DFT results

At the r2SCAN+U level, a neutral iron-site vacancy in FeMgO$_2$ [P2$_1$/c] (iron chemical potential at its upper limit) shows a ΔE$_f$ of 1.04 eV. At the r2SCAN+U level, V$_3$Sr$_3$Ba$_2$O$_{13}$ [P6$_3$/m] shows a compression modulus of 71 GPa. At the DFT (r2SCAN) level, AgBa$_2$O$_3$ [Pbcm] shows a shear modulus μ of 37 GPa and a Young's modulus (Y) of 95 GPa. At the DFT (r2SCAN) level, LiTiCoGe [F-43m] shows a formation enthalpy of -0.51 eV atom⁻¹. According to DFT (r2SCAN), OsNdGeSi$_2$(001) [I4mm] has a surface formation energy of 1.30 J m⁻². At the DFT (r2SCAN) level, 6H-aluminium nitride [P6$_3$mc] shows a net spin moment of 0.00 Bohr magnetons per atom. At the DFT (r2SCAN) level, silver(I) permanganate (AgMnO$_4$) [I4$_1$/a] shows a cell volume per atom of 12.2 Å³/atom. Measurements on AgMnO4 (P21/c) find a volume of 13.93 Å³/atom (diffraction). At the DFT (r2SCAN) level, the (101) facet of dicobalt boride (Co$_2$B) [I4/mcm] shows a WF of 4.41 eV.